Calculated properties

Compound & Space group & System & Theory & Remark & Result & experiment \\
\hline
wurtzite ZnSe & P63mc & +3% biaxial strain in the (0001) plane, other dimensions held & DFT-PBE & - & lowest ω_opt(Γ) (< 0 if imaginary) 54.83 cm⁻¹ & - \\
Cd3 Se1 Te2 & I4̄m2, No. 119 & ε_biax = -0.8% in the (001) plane & DFT-PBEsol & - & strain along the (001) plane normal 1.126 % & - \\
SbGaSe2Te & Cm & +2.4% uniaxial strain along [001] & PBE+D3(BJ) & - & mean atomic volume 25.6 A^3/atom & - \\
CsSnI2Br perovskite & P4/mmm & -1.5% uniaxial strain along [100] & PET-MAD-S 1.6 (machine-learned potential) & - & mean atomic volume 44.6 A^3/atom & - \\
Ca1 O6 Pb1 Ti2 & P4mm, No. 99 & - & DFT-PBEsol & - & a-axis length 3.851 angstrom; lattice constant c 8.112 angstrom; density 6.058 g/cm3; average nearest-neighbour interatomic distance 1.994 angstrom; shortest bond length from Pb to its first coordination sphere 2.556 angstrom; first-shell Pb bond distance (max.) 2.749 angstrom & - \\
AgGaOSe & R3m & - & DFT (LDA) & doubtful & average electron speed at the Fermi level 4.558 10⁵ m/s & - \\
trigonal Se & - & - & HSE06@PBE & - & calculated VBM–CBM gap 1.01 eV & band gap = 1.8 eV (hexagonal selenium, quoted experimental value) \\
Ge1 Hf1 Nb2 O8 & Cm, No. 8 & - & DFT (LDA) & doubtful: it includes the strain energy of another functional's geometry & ΔE_f -2.88 eV atom⁻¹ & - \\
CdPbBi2 & P-4m2 & - & PET-MAD-S 1.6 (machine-learned potential) & doubtful: it relaxed to a cell whose proportions differ from the given one's by over 8% & ΔE_f 0.07 eV atom⁻¹ & - \\
Ge2 Ti1 V1 & R3̄m, No. 166 & - & DFT-r2SCAN & - & density of states N(E) averaged over approximately E_F ± 0.2 eV 0.767 states/eV per atom; average electron speed at the Fermi level 2.580 10⁵ m/s & - \\
Nb1 O4 Zr1 & P4/mmm, No. 123 & - & MACE-MPA-0 (machine-learned potential) & - & mean atomic volume 11.0 A^3/atom & - \\
beta-Si₃N₄ & - & under 2.5 GPa pressure & HSE06@PBE & - & calculated minimum direct energy gap 6.067 eV & Si3N4 (Fd-3m) at ambient pressure: band gap = 5.05 eV \\
Fe4 Hf1 Sc1 & F4̄3m, No. 216 & ε_biax = -3% in the (110) plane & PET-OMat-S (machine-learned potential) & - & mean atomic volume 13.4 A^3/atom & - \\
Ba2 O6 Pb1 Zr1 & P4/mmm, No. 123 & +2% axial strain in the [001] direction & SevenNet-0 (machine-learned potential) & - & strain energy per atom 3.758 meV per atom; uniaxial stress σ (positive in tension) 3.666 GPa & - \\
Br8 Hf1 Zr1 & P2, No. 3 & - & PET-MAD-S 1.6+D3(BJ) (machine-learned potential) & - & mean atomic volume 32.1 A^3/atom & - \\
Co3PtGeSi3 & R3 & +1.5% biaxial strain in the (11-20) plane, other dimensions held & DFT-PBE & - & average nearest-neighbour interatomic distance 2.383 angstrom; shortest bond length from Si to its first coordination sphere 2.361 angstrom; first-shell Si bond distance (max.) 3.065 angstrom & - \\
h-BN & P63/mmc & +3.6% shear strain between [1-100] and [11-20] & MS2 & - & calculated VBM–CBM gap 3.93 eV & unstrained BN (hexagonal, P63/mmc): band gap = 5.96 eV (indirect) \\
Ba1 Fe1 O3 & Pm3̄m, No. 221 & alternating spin-up and spin-down (111) planes & DFT-PBEsol & - & net magnetization 0.00 μB per atom & Ba1 Fe1 O3 (cubic perovskite, Pm-3m): saturation moment per atom = 0.7 μB (powder, in a saturating field, magnetisation) \\
hcp Tc & P63/mmc & at 20 GPa & CHGNet 0.3.0 (machine-learned potential) & - & mean atomic volume 13.8 A^3/atom & Tc (P63/mmc) at ambient pressure: volume = 14.30 Å³/atom (diffraction) \\
Ta2Ru3Co3 & Pmmm & - & DFT-PBE & - & first-shell Co bond distance (max.) 2.713 angstrom & - \\
Zn4Te3S & Cm & - & DFT-r2SCAN & - & reciprocal of the direction-averaged inverse hole effective mass 0.289 m₀ & - \\
cubic SrSnO3 & Pm-3m & at 2.5 GPa & rigid-ion Morse (force field) & - & mean atomic volume 13.3 A^3/atom & SrSnO3 (Pnma) at ambient pressure: volume = 13.13 Å³/atom (diffraction) \\
Fe1 Ru1 & P4/nmm, No. 129 & - & DFT-PBEsol & - & net magnetization 1.10 μB per atom & - \\
3R-MoS₂ & R3m, No. 160 & - & DFT-PBEsol & - & calculated VBM–CBM gap 0.75 eV & - \\